Simulation summary

compound  space group  case  functional  remark  computed band gap E$_{g}$ [eV]  measured
Ba2ZrPbO6  P4/mmm  -  DFT-PBEsol  -  1.4  -
ordered CsTlBr$_{1.5}$Cl$_{1.5}$  Fmm2  -  PBEsol+D3(BJ)  -  0.4  -
ScB5N6  P3m1  on the lattice of AlB5N6  PBE+D3(BJ)  -  0.0  -
HfWO$_{4}$  P4/mmm  -1.5% uniaxial strain along [001]  revPBE  -  0.0  -
ordered Cs$_{0.5}$Rb$_{0.5}$TlCl$_{3}$  F$\bar{4}$3m  -  HSE06@PBE  -  1.6  -
WCrP$_{2}$Cl$_{2}$  P$\bar{6}$m2  at 1 GPa  rev-vdW-DF2  -  0.0  -
Nb$_{6}$InPb  Pm$\bar{3}$  +3% biaxial strain in the (001) plane  revPBE  -  0.0  -
Ni$_{3}$Sn$_{2}$Bi$_{2}$  C2/m  +0.75% biaxial strain in the (001) plane  DFT-PBEsol  -  0.0  -
BiSbO$_{4}$  Cmmm  +1.6% uniaxial strain along [010]  HSE06@PBE  -  1.9  -
TaTi$_{3}$Si$_{4}$  Pmmm  -  optB86b-vdW  -  0.0  -
ordered Hf$_{0.25}$Zr$_{0.5}$Ti$_{0.25}$O$_{2}$  Pm  +1.2% uniaxial strain along [100]  DFT-PBEsol  -  3.3  -
ScInN2  P4/mmm  -  GW (G0W0@PBE)  -  0.9  -
Si$_{4}$GeC$_{3}$  P$\bar{4}$3m  -3% biaxial strain in the (110) plane  PBE+D3(BJ)  -  0.0  -
YPb2TaO6  Amm2  +3% uniaxial strain along [010]  PW91  -  2.7  -
MgZn$_{2}$  C2/c  -  DFT (LDA)  -  0.0  MgZn2 (P63/mmc): band gap = 0 eV (metallic, no gap)
PbSnO$_{3}$  R32  -  DFT (LDA)  -  1.3  PbSnO3 (Fd-3m): band gap = 2.8 eV (powder, UV-vis diffuse reflectance)
Sb$_{2}$Se$_{2}$Te  R$\bar{3}$m  +3% biaxial strain in the (0001) plane  GW (G0W0@PBE)  -  0.3  -
ordered ScIn$_{0.5}$Al$_{0.5}$O$_{3}$  P$\bar{6}$m2  -  PBE0  -  4.8  -
SrRuO$_{3}$  Pm$\bar{3}$m  on the lattice of SrFeO3  DFT-PBEsol  -  0.0  unstrained SrRuO3 (Pnma): band gap = 0 eV (a metal, no gap)
HgBrI  P-4m2  on the lattice of HgClI  HSE06@PBE  -  1.7  unstrained HgBrI (alloy, Cmc21): band gap = 2.7 eV (approximate absorption edge from UV-vis diffuse reflectance)
ordered Hg$_{0.5}$Zn$_{0.5}$Te  P3m1  on the lattice of CdZnTe2  DFT-PBEsol  doubtful: so small a gap may close between the k-points  0.0  -
InAs  -  -  DFT-PBE  -  0.0  band gap = 0.42 eV (zinc blende)
Cd$_{3}$Se$_{3}$O$_{10}$  P2$_{1}$  -  r²SCAN+D4  -  3.8  band gap = 4.39 eV (298 K, UV-vis diffuse reflectance)
anatase TiO$_{2}$  I4$_{1}$/amd  +1% biaxial strain in the (001) plane  GW (G0W0@PBE)  -  3.4  unstrained TiO2 (anatase, I41/amd): band gap = 3.3 eV (powder, UV-vis diffuse reflectance)
HfGeO4  Cmmm  -  DFT-PBEsol  -  1.6  -
ordered Sn$_{0.3}$Ge$_{0.4}$Si$_{0.3}$  Cm  -  DFT-HSE06  -  0.0  -
ordered Ta$_{0.5}$Nb$_{0.5}$P  Pc  -  AM05  -  0.0  -
ordered CdS$_{0.75}$Se$_{0.25}$  P3m1  -  HSE06@PBE  -  1.6  -
ordered Cd$_{0.75}$Zn$_{0.25}$S  Pm  -  HSE06@PBE  -  2.2  -
Ti$_{2}$NbVSi$_{4}$  Pmmm  +1.5% biaxial strain in the (001) plane  DFT-r2SCAN  -  0.0  -
KAgO  I4/mmm  +4.5% shear strain between [110] and [001]  rSCAN  -  1.8  -
ordered W$_{0.5}$Mo$_{0.5}$SSe  P$\bar{3}$m1  -0.5% uniaxial strain along [1-100]  r²SCAN+D3(BJ)  -  0.6  W0.5Mo0.5SSe (alloy, P63/mmc): optical gap = 1.74 eV (nanostructure, UV-Vis absorbance)